Calculated properties

When Au2GaSn2 in Cmc21 is calculated with DFT-r2SCAN, the a-axis length is 4.295 Å, the length of lattice vector b is 13.02 Å, the length of lattice vector c is 8.616 Å, the crystal density is 9.666 g/cm3, the mean nearest-neighbour (NN) spacing is 2.685 Å and the min. Ga–1NN distance is 2.629 Å.

When YIr2B2 in Fddd is calculated with DFT-r2SCAN, the a-axis length is 5.815 Å, the length of lattice vector b is 9.283 Å, the length of lattice vector c is 10.79 Å, the crystal density is 11.29 g/cm3 and the mean nearest-neighbour (NN) spacing is 2.245 Å. Experimentally, YIr2B2 (Fddd) has a = 5.751, b = 9.247, c = 10.832 Å (diffraction, on the paper's own axes).

We ran DFT-PBEsol on NiAg6 in I4/mmm and found that its a-axis length is 2.839 Å, its length of lattice vector c is 27.30 Å, its crystal density is 10.65 g/cm3 and its mean nearest-neighbour (NN) spacing is 2.748 Å.

We ran DFT-r2SCAN on CsCd4Bi3 in P4/mmm and found that its a-axis length is 4.846 Å, its length of lattice vector c is 11.69 Å, its crystal density is 7.316 g/cm3, its mean nearest-neighbour (NN) spacing is 3.120 Å, its min. Cd–1NN distance is 2.965 Å and its longest Cd–neighbour distance in the first coordination sphere is 3.860 Å.

When Cd5SSeTe3 in Cm (+3% biaxial strain in the (001) plane) is calculated with DFT-HSE06, the a-axis length is 24.08 Å, the length of lattice vector b is 4.618 Å, the length of lattice vector c is 6.050 Å, the crystal density is 5.410 g/cm3, the mean nearest-neighbour (NN) spacing is 2.708 Å and the min. Cd–1NN distance is 2.579 Å.

When ZnAs2F12 in P-1 (at 6 GPa) is calculated with r2SCAN+D3(BJ), the a-axis length is 4.590 Å, the length of lattice vector b is 5.055 Å, the length of lattice vector c is 7.940 Å, the crystal density is 4.706 g/cm3, the mean nearest-neighbour (NN) spacing is 1.754 Å and the min. F–1NN distance is 1.686 Å.

We ran DFT-r2SCAN on ZrCr6Ge6 in P6/mmm and found that its a-axis length is 5.010 Å, its length of lattice vector c is 8.234 Å, its crystal density is 7.783 g/cm3 and its mean nearest-neighbour (NN) spacing is 2.544 Å.

When Cd6S2SeTe3 in P3m1 (+2% uniaxial strain along [0001]) is calculated with DFT-HSE06, the a-axis length is 4.404 Å, the length of lattice vector c is 22.22 Å, the crystal density is 5.342 g/cm3, the mean nearest-neighbour (NN) spacing is 2.664 Å, the min. Se–1NN distance is 2.674 Å and the longest Se–neighbour distance in the first coordination sphere is 2.692 Å.

We ran r2SCAN+D3(BJ) on 2H-NbSe2 in P63/mmc (+2% uniaxial strain along [11-20]) and found that its a-axis length is 3.458 Å, its length of lattice vector c is 12.86 Å, its crystal density is 6.171 g/cm3, its mean nearest-neighbour (NN) spacing is 2.593 Å, its min. Se–1NN distance is 2.593 Å and its longest Se–neighbour distance in the first coordination sphere is 2.609 Å. Experiment gives unstrained NbSe2 (2H (C27), P63/mmc) a = 3.44 Å. Experiment gives unstrained NbSe2 (P63/mmc) a density of 6.28 g/cm³.

When ScBi2SeS3Cl in Cm (+0.75% biaxial strain in the (001) plane) is calculated with DFT-HSE06, the a-axis length is 12.78 Å, the length of lattice vector b is 3.862 Å, the length of lattice vector c is 9.616 Å, the crystal density is 5.455 g/cm3, the mean nearest-neighbour (NN) spacing is 2.691 Å and the min. Cl–1NN distance is 3.150 Å.

We ran DFT-HSE06 on Cu2CdSiSe2Te2 in Fmm2 (-1.5% biaxial strain in the (100) plane) and found that its a-axis length is 8.486 Å, its length of lattice vector b is 8.374 Å, its length of lattice vector c is 11.25 Å, its crystal density is 5.658 g/cm3, its mean nearest-neighbour (NN) spacing is 2.443 Å and its min. Cu–1NN distance is 2.443 Å.

We ran DFT-r2SCAN on WMo3N4 in C2/m (+2% uniaxial strain along [001]) and found that its a-axis length is 12.39 Å, its length of lattice vector b is 2.840 Å, its length of lattice vector c is 5.049 Å, its crystal density is 10.78 g/cm3, its mean nearest-neighbour (NN) spacing is 2.164 Å and its min. N–1NN distance is 2.150 Å.

When V5S4 in I4/m (+1% uniaxial strain along [001]) is calculated with DFT-r2SCAN, the a-axis length is 8.919 Å, the length of lattice vector c is 3.199 Å, the crystal density is 4.998 g/cm3, the mean nearest-neighbour (NN) spacing is 2.341 Å, the min. V–1NN distance is 2.323 Å and the longest V–neighbour distance in the first coordination sphere is 2.619 Å. In experiments on unstrained V5S4 (I4/m), a = 8.988, c = 3.224 Å (diffraction).

We ran PBE+U on Eu2LuTaO6 in Fm-3m and found that its a-axis length is 8.307 Å.

We ran DFT-PBEsol on TlIF6 in R-3m and found that its a-axis length is 5.699 Å, its length of lattice vector c is 16.04 Å, its crystal density is 4.917 g/cm3 and its mean nearest-neighbour (NN) spacing is 2.154 Å.

We ran DFT-r2SCAN on NbAu2 in P6/mmm (-3% biaxial strain in the (11-20) plane) and found that its a-axis length is 4.585 Å, its length of lattice vector c is 2.665 Å, its crystal density is 16.23 g/cm3, its mean nearest-neighbour (NN) spacing is 2.658 Å, its min. Au–1NN distance is 2.654 Å and its longest Au–neighbour distance in the first coordination sphere is 3.038 Å. When unstrained NbAu2 (P6/mmm) is measured, a = 4.61, c = 2.72 Å (diffraction).

We ran DFT-r2SCAN on Ga4AlN2As3 in R3m and found that its a-axis length is 3.672 Å, its length of lattice vector c is 45.53 Å, its crystal density is 5.235 g/cm3, its mean nearest-neighbour (NN) spacing is 2.171 Å, its min. N–1NN distance is 1.950 Å and its longest N–neighbour distance in the first coordination sphere is 2.183 Å.

We ran DFT-r2SCAN on MgCuSTe in P4/mmm (at 1.5 GPa) and found that its a-axis length is 3.710 Å, its length of lattice vector c is 5.664 Å, its crystal density is 5.273 g/cm3, its mean nearest-neighbour (NN) spacing is 2.623 Å, its min. Mg–1NN distance is 2.623 Å and its longest Mg–neighbour distance in the first coordination sphere is 2.832 Å.

We ran rVV10 on C4H2N10O7 in Pc and found that its a-axis length is 7.814 Å, its length of lattice vector b is 8.203 Å, its length of lattice vector c is 8.749 Å, its crystal density is 2.027 g/cm3, its mean nearest-neighbour (NN) spacing is 1.247 Å and its angle between the a and c axes of the conventional cell is 118.1 deg. Experimentally, C4H2N10O7 (Pc) has a = 7.8 Å (single crystal, 173 K, single-crystal XRD, on the paper's own axes).

When La2Ni4Sb2CN in C2/m is calculated with DFT-r2SCAN, the a-axis length is 12.03 Å, the length of lattice vector b is 3.961 Å, the length of lattice vector c is 6.972 Å, the crystal density is 7.821 g/cm3, the mean nearest-neighbour (NN) spacing is 2.134 Å and the angle between the a and c axes of the conventional cell is 90.80 deg.

When VCuCd2 in P4/mmm is calculated with DFT-r2SCAN, the a-axis length is 4.135 Å, the length of lattice vector c is 4.031 Å, the crystal density is 8.174 g/cm3 and the mean nearest-neighbour (NN) spacing is 2.888 Å.

When Ni4AgAl5 in P4/mmm is calculated with DFT-r2SCAN, the a-axis length is 2.879 Å, the length of lattice vector c is 15.18 Å, the crystal density is 6.302 g/cm3 and the mean nearest-neighbour (NN) spacing is 2.505 Å.

We ran DFT-PBEsol on PuSi in Pnma and found that its a-axis length is 7.812 Å, its length of lattice vector b is 3.810 Å, its length of lattice vector c is 5.622 Å, its crystal density is 10.80 g/cm3 and its mean nearest-neighbour (NN) spacing is 2.673 Å. Measurements on it find a = 7.933, b = 3.847, c = 5.727 Å (diffraction, on the paper's own axes) and a density of 10.15 g/cm³ (FeB type, X-ray density).

When MnAl6Si2 in P-62m is calculated with DFT-r2SCAN, the a-axis length is 6.798 Å, the length of lattice vector c is 3.399 Å, the crystal density is 3.332 g/cm3 and the mean nearest-neighbour (NN) spacing is 2.497 Å.

When Sc3Ga2Al3P8 in Cmm2 is calculated with DFT-r2SCAN, the a-axis length is 7.915 Å, the length of lattice vector b is 7.919 Å, the length of lattice vector c is 11.48 Å, the crystal density is 2.784 g/cm3, the mean nearest-neighbour (NN) spacing is 2.412 Å and the min. Al–1NN distance is 2.375 Å.

When Pb2MnWO6 in C2/m (spins parallel) is calculated with DFT-PBEsol, the a-axis length is 9.753 Å, the length of lattice vector b is 5.658 Å, the length of lattice vector c is 5.775 Å, the crystal density is 9.607 g/cm3 and the mean nearest-neighbour (NN) spacing is 2.078 Å.

When Y6Ru4ZnCd in P4/mmm is calculated with DFT-r2SCAN, the a-axis length is 3.432 Å, the length of lattice vector c is 43.18 Å, the crystal density is 7.283 g/cm3, the mean nearest-neighbour (NN) spacing is 2.967 Å, the min. Ru–1NN distance is 2.899 Å and the longest Ru–neighbour distance in the first coordination sphere is 2.991 Å.

We ran DFT-r2SCAN on GaAlP2 in P-4m2 (at 2 GPa) and found that its a-axis length is 3.836 Å, its length of lattice vector c is 5.419 Å, its crystal density is 3.303 g/cm3, its mean nearest-neighbour (NN) spacing is 2.348 Å and its average of the 4 shortest interatomic distances from the Ga site is 2.349 Å.

When In4NPAs2 in P3m1 (at 4 GPa) is calculated with DFT-r2SCAN, the a-axis length is 4.011 Å, the length of lattice vector c is 13.28 Å, the crystal density is 5.869 g/cm3, the mean nearest-neighbour (NN) spacing is 2.402 Å, the min. P–1NN distance is 2.484 Å and the longest P–neighbour distance in the first coordination sphere is 2.507 Å.

We ran DFT-r2SCAN on W2Mo2P5As3 in Cm (at 6 GPa) and found that its a-axis length is 15.16 Å, its length of lattice vector b is 3.177 Å, its length of lattice vector c is 10.10 Å, its crystal density is 8.585 g/cm3, its mean nearest-neighbour (NN) spacing is 2.310 Å and its min. As–1NN distance is 2.241 Å.

We ran DFT-PBEsol on Ag2SiSe3 in Cc and found that its a-axis length is 6.882 Å, its length of lattice vector b is 12.63 Å, its length of lattice vector c is 6.839 Å, its crystal density is 5.578 g/cm3, its mean nearest-neighbour (NN) spacing is 2.376 Å and its angle between the a and c axes of the conventional cell is 105.6 deg.

We ran DFT-r2SCAN on In2Ga5As5Sb2 in R3m (at 4 GPa) and found that its a-axis length is 4.113 Å, its length of lattice vector c is 70.70 Å, its crystal density is 5.753 g/cm3, its mean nearest-neighbour (NN) spacing is 2.469 Å, its min. Ga–1NN distance is 2.407 Å and its longest Ga–neighbour distance in the first coordination sphere is 2.587 Å.